Simulation summary

| compound | symmetry | observed | functional | remark | enthalpy of formation [eV atom⁻¹] |
|---|---|---|---|---|---|
| GeHf₃O₈ | P3 | - | MACE-MPA-0 (machine-learned potential) | - | -3.02 |
| YTaO₄ | P4̄m2 | YTaO4 (M' monoclinic, P2/c): formation enthalpy = -2067 kJ/mol (powder, 298 K, oxide melt solution calorimetry with literature oxide enthalpies) | GGA-PBEsol | - | -3.14 |
| PbCd₅S₂Se₄ | Cm | - | r²SCAN | - | -0.69 |
| RuNiGeSi | P4mm | - | GGA-PBE | - | -0.29 |
| SnSi₅ | C2/m | - | GGA-PBE | doubtful: it includes the strain energy of another functional's geometry | 0.08 |
| GeBiSbTe4 | R3m | - | MACE-MPA-0 (machine-learned potential) | - | -0.04 |
| La₅ScO₉ | R3 | - | LAK | doubtful: it includes the strain energy of another functional's geometry | -3.77 |
| ZrTi₃Si₄ | Pmm2 | - | GGA-PBEsol | - | -0.60 |
| Nb₂WVO₈ | Pmmm | - | GGA-PBEsol | - | -2.42 |
| ZnTiCSe | R3m | - | GGA-PBE | - | -0.02 |
| InGaAl₂P₄ | Cm | - | PET-OMat-S (machine-learned potential) | - | -0.46 |
| Sr₂Pt₅Zn₅ | Amm2 | - | AM05 | doubtful: it includes the strain energy of another functional's geometry | -0.57 |
| ThNi2 | Fd-3m | - | GGA-PBEsol | - | -0.37 |
| Ba₂SbNbO₆ | P4/mmm | - | SCAN | doubtful: it includes the strain energy of another functional's geometry | -2.67 |
| ScBi2S4I | P4/mmm | - | r²SCAN | - | -0.76 |
| Fe4CoNi3 | I4/mmm | - | GGA-PBEsol | - | -0.02 |
| Li₈TiGeO₈ | Amm2 | - | GGA-PBE | - | -2.23 |
| Cu₅S₄Se | R3m | - | GGA-PBE | doubtful: it includes the strain energy of another functional's geometry | -0.16 |
| RuNi3Si8 | P4/mmm | - | SevenNet-l3i5 (machine-learned potential) | - | -0.40 |
| BaH₂ | Fm3̄m | BaH2 (distorted PbCl2 type, Pnma): formation enthalpy = -40.9 kcal/mol, or -0.591 eV/atom | SevenNet-l3i5+D3(BJ) (machine-learned potential) | - | -0.55 |
| TaNbN2 | P-6m2 | - | LDA | - | -1.58 |
| RbCsAu₆S₄ | Cm | - | GGA-PBE | - | -0.35 |
| LiMgC₁₂ | P6/mmm | - | r²SCAN | - | 0.01 |
| TaMo3S6Se2 | Pm | - | LDA | doubtful: it includes the strain energy of another functional's geometry | -1.07 |
| Ag₂CdMg | P4/mmm | - | GGA-PBE | - | -0.16 |
| Zr₃GeO₈ | P4/mmm | - | GGA-PBE | doubtful: it includes the strain energy of another functional's geometry | -2.73 |
| InGaMgO₄ | R3m | - | WC | doubtful: it includes the strain energy of another functional's geometry | -2.09 |
| CuAlSSe | Cc | - | SevenNet-0 (machine-learned potential) | - | -0.73 |
| Ag₂Te | I4/mmm | Ag2Te (P21/c): formation enthalpy = -37.2 kJ/mol, or -0.129 eV/atom (298 K) | GGA-PBEsol | - | 0.03 |
| SnSi₆C₅Ge₂ | R3m | - | SevenNet-0 (machine-learned potential) | doubtful: it includes the strain energy of another functional's geometry | 0.22 |
| Y3V3Tl2C2 | P-4m2 | - | GGA-PBE | doubtful | -0.10 |
| InVN₂Cl₂ | Cm | - | r²SCAN | doubtful: it includes the strain energy of another functional's geometry | -0.75 |